1. hcp elemental cadmium: PET-OMAD-S (machine-learned potential) volume 21.0 Å^3/atom [experimental value: volume 21.59 Å³/atom (diffraction)]
2. InAlN2 [P3m1]: PBEsol lattice parameter a 3.307 Å, c-axis length 5.454 Å, ρ 5.459 g/cm^3, average distance from each atom to its closest neighbor 1.954 Å, d_min(In–first shell) 2.096 Å, longest center-to-vertex distance in the In coordination polyhedron 2.178 Å
3. SrGa2 [P6/mmm]: r²SCAN volume 25.7 Å^3/atom
4. zincblende cadmium monosulfide, +2% biaxial strain in the (111) plane: revPBE+D3(BJ) calculated band gap 1.13 eV [experimental value: unstrained CdS (zincblende, F-43m): band gap 2.4 eV (300 K, direct)]